DFT results

Formula, Symmetry, System, Theory, Remark, Result, lab value
CdCuOS, P4/nmm, "(100) biaxial strain, ε = -0.75%", PBEsol, -, D(E) averaged from about 0.2 eV below to about 0.2 eV above E_F 0.315 states/eV per atom; E(ε) − E(0) 0.553 meV per atom; mean in-plane stress (negative in compression) -0.811 GPa, -
NbMoS3Se, P3m1, "+1.5% strain along the [11-20] axis, no transverse cell relaxation", HSEsol, -, D(E) averaged from about 0.2 eV below to about 0.2 eV above E_F 0.393 states/eV per atom, -
Ti3Nb2Pd, P4/mmm, -, r²SCAN, -, D(E) averaged from about 0.2 eV below to about 0.2 eV above E_F 1.272 states/eV per atom; directionally averaged bare plasma frequency 4.806 eV; free-carrier plasma energy in the ab plane 5.548 eV; Drude plasma frequency for light polarized along c 2.780 eV; direction-averaged resistivity scaling figure of merit (ρ_0λ) 7.558 10⁻¹⁶ Ω m²; ρ_0λ within the basal plane 5.706 10⁻¹⁶ Ω m², -
Sc3CoAl3Sn2, P-62m, -, r²SCAN, -, D(E) averaged from about 0.2 eV below to about 0.2 eV above E_F 0.337 states/eV per atom, -
WMoO4, Cmmm, -, HSE06, -, D(E) averaged from about 0.2 eV below to about 0.2 eV above E_F 0.245 states/eV per atom, -
CaCu4In, F-43m, -, rMS-RPBEl, -, D(E) averaged from about 0.2 eV below to about 0.2 eV above E_F 0.478 states/eV per atom, -
B1 CdSe, -, P = 1 GPa, PBEsol, -, D(E) averaged from about 0.2 eV below to about 0.2 eV above E_F 0.312 states/eV per atom; average Fermi velocity 4.314 10⁵ m/s; modulus of rigidity (Hill average) 31.32 GPa; aggregate Young's modulus Y (VRH) 82.67 GPa; C11 133.6 GPa; C12 47.81 GPa, "CdSe (P63mc) at ambient pressure: shear modulus 15.29 GPa (polycrystal, 295 K, from pulse-echo speeds of sound), Young's modulus 50 GPa"
Ta5Ru3, P4/mmm, -, TASK, "doubtful: the average over energy may be far from the value at the Fermi level itself, and can even change the other way", D(E) averaged from about 0.2 eV below to about 0.2 eV above E_F 1.006 states/eV per atom, -
Ir2Cu2Pd, R-3m, -, HSE03, -, D(E) averaged from about 0.2 eV below to about 0.2 eV above E_F 0.612 states/eV per atom, -
B3GaP4, P3m1, -, r²SCAN, -, D(E) averaged from about 0.2 eV below to about 0.2 eV above E_F 0.058 states/eV per atom, -
ZnNiP, P4/nmm, -, SCAN, -, D(E) averaged from about 0.2 eV below to about 0.2 eV above E_F 0.383 states/eV per atom, -
TaZr3CN3, Pmm2, -, AM05, "doubtful: the k-mesh, or the interpolation on it, may be too coarse", D(E) averaged from about 0.2 eV below to about 0.2 eV above E_F 0.319 states/eV per atom, -
orthorhombic NiGe, Pnma, "+3% strain along the [010] axis, no transverse cell relaxation", r²SCAN, -, "D(E) averaged from about 0.2 eV below to about 0.2 eV above E_F 0.317 states/eV per atom; σ (uniaxial, tension positive) 5.899 GPa", -
MoAl3, P63/mmc, -, rSCAN, -, D(E) averaged from about 0.2 eV below to about 0.2 eV above E_F 0.683 states/eV per atom, -
TaTi3CN3, P4mm, -, PBEsol, -, D(E) averaged from about 0.2 eV below to about 0.2 eV above E_F 0.377 states/eV per atom; modulus of rigidity (Hill average) 201.5 GPa; aggregate Young's modulus Y (VRH) 495.6 GPa; C11 550.2 GPa; C12 248.7 GPa; C13 113.4 GPa, -
Na5Ge2, R-3m, -, LDA, -, D(E) averaged from about 0.2 eV below to about 0.2 eV above E_F 0.239 states/eV per atom, -
Ti2HfRh3, P4/mmm, -, HSEsol, -, D(E) averaged from about 0.2 eV below to about 0.2 eV above E_F 0.561 states/eV per atom, -
Ti2Nb2Ru, I4/mmm, -, mBEEF, -, D(E) averaged from about 0.2 eV below to about 0.2 eV above E_F 0.987 states/eV per atom, -
MgZr2Au, P4mm, -, MS-B86bl, -, D(E) averaged from about 0.2 eV below to about 0.2 eV above E_F 0.449 states/eV per atom; average Fermi velocity 4.563 10⁵ m/s, -
Fe3Co4Ga, P4/mmm, -, WC, -, D(E) averaged from about 0.2 eV below to about 0.2 eV above E_F 0.533 states/eV per atom; spin polarization around the Fermi energy -33.02 %; highest spin moment of any atom 2.802 μB, -
MnCoZn4, P4/mmm, -2% uniaxial strain along [100], LDA, -, D(E) averaged from about 0.2 eV below to about 0.2 eV above E_F 0.607 states/eV per atom; spin polarization around the Fermi energy -29.94 %; highest spin moment of any atom 2.544 μB, -
NbVW, P-3m1, sheared by +1.8% between the [0001] and [1-100] axes, BEEF-vdW, -, D(E) averaged from about 0.2 eV below to about 0.2 eV above E_F 1.167 states/eV per atom; E(ε) − E(0) 0.797 meV per atom; shear stress 0.982 GPa, -
AuIn2, Fm-3m, "+1.6% uniaxial strain along [111], other dimensions held", r²SCAN+SOC, -, "D(E) averaged from about 0.2 eV below to about 0.2 eV above E_F 0.336 states/eV per atom; average Fermi velocity 11.35 10⁵ m/s; E(ε) − E(0) 1.419 meV per atom; σ (uniaxial, tension positive) 1.408 GPa", -
Ca2Li3Ga, Cm, cell parameters taken from Ca2Au3Ga, PBEsol+D3(BJ), -, D(E) averaged from about 0.2 eV below to about 0.2 eV above E_F 0.671 states/eV per atom, -
Ba2Li3Ge, R-3m, -, HSE06, doubtful: it relaxed to a cell whose proportions differ from the given one's by over 8%, D(E) averaged from about 0.2 eV below to about 0.2 eV above E_F 0.847 states/eV per atom; C11 34.24 GPa; C12 13.12 GPa; C13 10.47 GPa; C33 22.81 GPa; C44 0.51 GPa, -
Mo4Ir3Pt, Fmm2, -, rev-vdW-DF2, -, D(E) averaged from about 0.2 eV below to about 0.2 eV above E_F 0.578 states/eV per atom, -
zinc-blende CoN, -, P = 12 GPa, rSCAN, -, D(E) averaged from about 0.2 eV below to about 0.2 eV above E_F 0.685 states/eV per atom; average Fermi velocity 5.163 10⁵ m/s, -
Sc3Ru3BP2, P-62m, -, TM, -, D(E) averaged from about 0.2 eV below to about 0.2 eV above E_F 0.210 states/eV per atom, -
TaWTi2Si4, Pmm2, -, optB88-vdW, -, D(E) averaged from about 0.2 eV below to about 0.2 eV above E_F 0.477 states/eV per atom, -
Sc2TiAlO, P4/mmm, -, r²SCAN+D3(BJ), -, D(E) averaged from about 0.2 eV below to about 0.2 eV above E_F 0.685 states/eV per atom, -
NbRu, P4/nmm, -, AM05, -, D(E) averaged from about 0.2 eV below to about 0.2 eV above E_F 1.015 states/eV per atom; average Fermi velocity 2.954 10⁵ m/s, -
RhPd2Sn, P4/mmm, on the lattice of RhNi2Sn, PBEsol+SOC, -, D(E) averaged from about 0.2 eV below to about 0.2 eV above E_F 0.806 states/eV per atom, -